Crystal; Symmetry; Case; Theory; Volume per atom [A^3/atom]; measured
cubic BAs; F-43m; +2.4% biaxial strain in the (110) plane; LDA; 13.8; unstrained BAs (F-43m): volume = 13.63 Å³/atom (diffraction)
CdBaO₂; P4/mmm; -; LDA; 16.7; CdBaO2 (Pnma): volume = 16.86 Å³/atom (diffraction)
Na2O; Fm-3m; -; PET-MAD-S 1.6+D3(BJ) (machine-learned potential); 13.4; volume = 14.25 Å³/atom (diffraction)
HfSiC₂; P3m1; +1.6% (0001) biaxial strain; revPBE; 13.8; -